At the PBE+U level, Gd$_{3}$RuIr (space group P6$_{3}$/m, hexagonal) shows a cell parameter a of 7.718 Å and a c-axis length of 4.758 Å.
At the PBEsol level, HfSiO$_{4}$ (space group Fmmm, orthorhombic) shows a cell parameter a of 5.567 Å, a b of 13.53 Å, a c-axis length of 14.96 Å, a density of 3.190 g/cm3, an average distance from each atom to its closest neighbor of 1.721 Å and a shortest Hf–neighbor distance in the first coordination shell of 1.904 Å. In the lab, HfSiO4 (tetragonal, I41/amd) shows a density of 7 g/cm³ (298 K).
According to PBE+D3(BJ), MoVS$_{4}$ (space group P-6m2, hexagonal) (uniaxial strain ε = -1% along [1-100]) has a cell parameter a of 3.122 Å, a c-axis length of 11.83 Å, a density of 4.548 g/cm3, an average distance from each atom to its closest neighbor of 2.361 Å, a shortest V–neighbor distance in the first coordination shell of 2.333 Å and a first-shell V bond distance (max.) of 2.341 Å.
According to PBEsol, Co$_{4}$PtNi$_{2}$Al (space group R-3m, rhombohedral) has a cell parameter a of 4.001 Å, a c-axis length of 19.68 Å, a density of 10.50 g/cm3 and an average distance from each atom to its closest neighbor of 2.395 Å.
According to rev-vdW-DF2, GeBi$_{2}$Sb$_{2}$Te$_{7}$ (space group P3m1, trigonal) (+0.5% (0001) biaxial strain) has a cell parameter a of 4.368 Å, a c-axis length of 23.70 Å, a density of 6.901 g/cm3, an average distance from each atom to its closest neighbor of 3.060 Å, a shortest Sb–neighbor distance in the first coordination shell of 3.037 Å and a first-shell Sb bond distance (max.) of 3.202 Å.
At the PBE+U level, Na$_{3}$Ni$_{2}$F$_{7}$ (space group I4/mmm, tetragonal) shows a cell parameter a of 3.979 Å and a c-axis length of 19.66 Å.
According to PBEsol, akimotoite (MgSiO3) (space group R-3) (-2% uniaxial strain along [0001]) has a cell parameter a of 4.760 Å, a c-axis length of 13.32 Å, a density of 3.827 g/cm3, an average distance from each atom to its closest neighbor of 1.812 Å, a shortest Si–neighbor distance in the first coordination shell of 1.769 Å and a first-shell Si bond distance (max.) of 1.832 Å. Experiment gives unstrained MgSiO3 (R-3) a = 4.729, c = 13.559 Å (diffraction). Experiment gives unstrained MgSiO3 (ilmenite, R-3) a density of 3.8 g/cm³ (298 K).
According to LDA, MnFeNi$_{6}$ (space group P4/mmm, tetragonal) (-0.8% (001) biaxial strain) has a cell parameter a of 3.426 Å, a c-axis length of 13.96 Å, a density of 9.389 g/cm3, an average distance from each atom to its closest neighbor of 2.422 Å, a shortest Fe–neighbor distance in the first coordination shell of 2.422 Å and a first-shell Fe bond distance (max.) of 2.445 Å.
According to PBEsol, ordered Hf$_{0.25}$Zr$_{0.75}$O$_{2}$ (space group Amm2, orthorhombic) (+1.5% (010) biaxial strain) has a cell parameter a of 3.632 Å, a b of 7.073 Å, a c-axis length of 10.48 Å, a density of 7.153 g/cm3, an average distance from each atom to its closest neighbor of 2.064 Å and a shortest Zr–neighbor distance in the first coordination shell of 2.057 Å.
According to PBE, Y$_{2}$Mn$_{5}$Co$_{12}$ (space group R-3m, rhombohedral) has a cell parameter a of 8.255 Å and a c-axis length of 12.07 Å.
At the PBE level, LiNiO2 (space group P4/mmm) (-0.75% biaxial strain in the (110) plane) shows a cell parameter a of 2.896 Å, a c-axis length of 3.808 Å, a density of 5.078 g/cm3, an average distance from each atom to its closest neighbor of 1.904 Å, a shortest Li–neighbor distance in the first coordination shell of 1.904 Å and a first-shell Li bond distance (max.) of 2.062 Å. When unstrained LiNiO2 (R-3m) is measured, the density is 4.78 g/cm³.
At the PBEsol level, YInN$_{2}$ (space group Cmmm, orthorhombic) shows a cell parameter a of 6.713 Å, a b of 13.34 Å, a c-axis length of 4.812 Å, a density of 7.143 g/cm3 and an average distance from each atom to its closest neighbor of 2.341 Å.
According to PBE+U, Mn3Ni4AgO12 (space group R-3) has a cell parameter a of 10.68 Å and a c-axis length of 6.020 Å.
At the PBE level, c-BP shows a cell parameter a of 4.546 Å, a density of 2.954 g/cm3, an average distance from each atom to its closest neighbor of 1.969 Å, a shortest P–neighbor distance in the first coordination shell of 1.969 Å and a first-shell P bond distance (max.) of 1.969 Å. In experiments on BP (F-43m), a = 4.538 Å (sphalerite, 298 K, low-temperature form) and the density is 2.94 g/cm³ (zincblende).
According to PBEsol, ordered Cd$_{0.25}$Hg$_{0.5}$Zn$_{0.25}$Te (space group Pmm2, orthorhombic) has a cell parameter a of 4.522 Å, a b of 9.075 Å, a c-axis length of 6.404 Å, a density of 6.884 g/cm3 and an average distance from each atom to its closest neighbor of 2.728 Å.
According to r2SCAN, PbMg$_{2}$SeTe$_{2}$ (space group Imm2, orthorhombic) (uniaxial strain ε = +1% along [010]) has a cell parameter a of 4.497 Å, a b of 4.763 Å, a c-axis length of 19.84 Å, a density of 4.609 g/cm3, an average distance from each atom to its closest neighbor of 2.762 Å and a shortest Te–neighbor distance in the first coordination shell of 2.778 Å.